| formula | symmetry | system | theory | V/N [Å3/atom] | observed |
|---|---|---|---|---|---|
| ordered Hf₀.₅Ti₀.₅S₂ | P2/m | at 4 GPa | PBE+D3(BJ) | 18.3 | - |
| BaAl₂NbO₆ (barium aluminum niobium oxide) | R32 | - | MACE-MPA-0 (machine-learned potential) | 11.3 | - |
| W₂MoReSe₈ (tungsten molybdenum rhenium selenide) | P3m1 | - | PBE+D3(BJ) | 19.6 | - |
| Mo2SSeTe2 | P3m1 | +0.75% biaxial strain in the (0001) plane | PBE+D3(BJ) | 21.2 | - |
| CuAu-type In₀.₅Ga₀.₅As | - | +1.5% biaxial strain in the (001) plane | GGA-PBE | 27.0 | - |
| intermetallic TaW₃Ag | Cm | - | r²SCAN | 16.5 | - |
| InCrBr₃ (indium chromium bromide) | P2₁/c | -0.5% biaxial strain in the (001) plane | rev-vdW-DF2 | 28.1 | - |
| Al₂SiO₅ | Pnnm | +3% uniaxial strain along [001] | rigid-ion Morse (force field) | 10.6 | unstrained Al2SiO5 (Pnnm): volume = 10.69 Å³/atom (diffraction) |
| In₂GaAlS₆ (indium gallium aluminum sulfide) | P-6m2 | at 1 GPa | PET-MAD-S 1.6+D3(BJ) (machine-learned potential) | 20.4 | - |
| ordered ZnS₀.₅Se₀.₅ | P3m1 | +2% biaxial strain in the (0001) plane | SevenNet-0 (machine-learned potential) | 22.5 | - |
| BiSbSeTe2 | P21/m | +2.4% biaxial strain in the (010) plane | PBE+D3(BJ) | 32.1 | - |
| intermetallic PtSn₄ | Ccce | -3.6% biaxial strain in the (001) plane | r²SCAN | 22.8 | unstrained PtSn4 (Ccce): volume = 23.39 Å³/atom (diffraction) |
| In₂AlGaO₆ (indium aluminum gallium oxide) | Cm | -1.5% biaxial strain in the (100) plane | GGA-PBEsol | 11.9 | - |
| In4AsSb3 | P3m1 | - | PET-OMat-S (machine-learned potential) | 34.8 | - |
| niobium monoarsenide | P6₃/mmc | - | GGA-PBE | 18.0 | NbAs (I41md): volume = 17.39 Å³/atom (diffraction) |
| TaSb₂VO₁₀ | Amm2 | +0.75% biaxial strain in the (010) plane | PET-MAD-S 1.6 (machine-learned potential) | 16.0 | - |